First-principles data

AuTa₄ (space group Fmmm) by r2SCAN meta-GGA -> theoretical density 17.11 g cm⁻³, average nearest-neighbor distance ⟨dNN⟩ 2.836 Å, lattice parameter a 3.453 Å, lattice parameter b 4.560 Å, cell parameter along the c axis 22.70 Å, mean distance between the gold site and the 12 closest atoms 2.979 Å
Sr₄CdO₅ (space group C2/m) by r2SCAN meta-GGA -> theoretical density 5.507 g cm⁻³, average nearest-neighbor distance ⟨dNN⟩ 2.501 Å, lattice parameter a 11.87 Å, lattice parameter b 3.598 Å, cell parameter along the c axis 8.776 Å, angle between the a and c axes of the conventional cell 119.1 deg
Ga₅Ru₂Ba (space group Immm) by r2SCAN meta-GGA (remark: doubtful) -> theoretical density 6.809 g cm⁻³
LT-PtTiGe, +2.4% equibiaxial strain in (110) by HSE06 hybrid DFT -> theoretical density 9.786 g cm⁻³, average nearest-neighbor distance ⟨dNN⟩ 2.571 Å, minimum first-shell distance around Ge 2.575 Å, longest center-to-vertex distance in the Ge coordination polyhedron 2.609 Å, strain perpendicular to the (110) plane -2.025 %
Cd₄FeHf (space group F4̄3m) by DFT (PBEsol) (remark: not the ground state) -> theoretical density 9.914 g cm⁻³, average nearest-neighbor distance ⟨dNN⟩ 2.879 Å, lattice parameter a 7.710 Å, mean distance between the cadmium site and the 6 closest atoms 2.726 Å
CrTi₃N₂ (space group Imma) by DFT (PBEsol) -> theoretical density 5.445 g cm⁻³, average nearest-neighbor distance ⟨dNN⟩ 1.990 Å, lattice parameter a 5.879 Å, lattice parameter b 6.970 Å, cell parameter along the c axis 6.656 Å, mean distance between the chromium site and the 3 closest atoms 1.958 Å
Pb₇SiC₄ (space group P3m1) by r2SCAN meta-GGA -> theoretical density 8.609 g cm⁻³, average nearest-neighbor distance ⟨dNN⟩ 2.195 Å, lattice parameter a 3.641 Å, cell parameter along the c axis 25.64 Å, average distance from the Pb site to its first coordination shell 2.733 Å
C₂₆H₁₆O₂ (space group P2/c) by r2SCAN+D3(BJ) -> theoretical density 1.461 g cm⁻³, average nearest-neighbor distance ⟨dNN⟩ 1.165 Å, lattice parameter a 19.21 Å, lattice parameter b 6.026 Å, cell parameter along the c axis 7.130 Å, angle between the a and c axes of the conventional cell 96.85 deg
VTi₂CN₂ (space group I4mm), P = 8 GPa by r2SCAN meta-GGA -> theoretical density 5.654 g cm⁻³, average nearest-neighbor distance ⟨dNN⟩ 2.057 Å, mean distance between the vanadium site and the 6 closest atoms 2.085 Å
CsNiO2 (space group Cmcm), spins alternating (110) planes by r2SCAN meta-GGA -> theoretical density 4.257 g cm⁻³, average nearest-neighbor distance ⟨dNN⟩ 2.102 Å
pyrochlore Ta₂Ca₂O₇, ε_[110] = +1%, uniaxial by HSE06 hybrid DFT -> theoretical density 6.432 g cm⁻³, average nearest-neighbor distance ⟨dNN⟩ 2.052 Å, minimum first-shell distance around O 1.969 Å, longest center-to-vertex distance in the O coordination polyhedron 2.269 Å, average transverse strain -0.223 %
SnPtTe4 (space group Imma) by r2SCAN meta-GGA -> theoretical density 7.149 g cm⁻³, average nearest-neighbor distance ⟨dNN⟩ 2.747 Å, lattice parameter a 8.071 Å, lattice parameter b 8.304 Å, cell parameter along the c axis 11.43 Å, mean distance between the tellurium site and the 3 closest atoms 2.825 Å
Cd₃Se₂Te (space group P3m1) by HSE06 hybrid DFT -> theoretical density 5.552 g cm⁻³, average nearest-neighbor distance ⟨dNN⟩ 2.688 Å, lattice parameter a 4.444 Å, cell parameter along the c axis 10.89 Å, mean distance between the cadmium site and the 4 closest atoms 2.724 Å
GaMn₁₆Ge (space group C2/m) by r2SCAN meta-GGA -> theoretical density 8.685 g cm⁻³, average nearest-neighbor distance ⟨dNN⟩ 2.349 Å, lattice parameter a 8.239 Å, lattice parameter b 7.453 Å, cell parameter along the c axis 7.032 Å, angle between the a and c axes of the conventional cell 115.2 deg
Mg4YSe5 (space group I4/mmm) by r2SCAN meta-GGA -> theoretical density 4.480 g cm⁻³, average nearest-neighbor distance ⟨dNN⟩ 2.727 Å, lattice parameter a 3.926 Å, cell parameter along the c axis 27.94 Å, mean distance between the yttrium site and the 6 closest atoms 2.817 Å
GaSnBO₄ (space group Pnma) by r2SCAN meta-GGA -> theoretical density 5.149 g cm⁻³, average nearest-neighbor distance ⟨dNN⟩ 1.650 Å, lattice parameter a 7.324 Å, lattice parameter b 5.857 Å, cell parameter along the c axis 7.917 Å, mean distance between the tin site and the 4 closest atoms 2.244 Å [expt.: a = 7.276 Å (X-ray powder Rietveld refinement, on the paper's own axes)]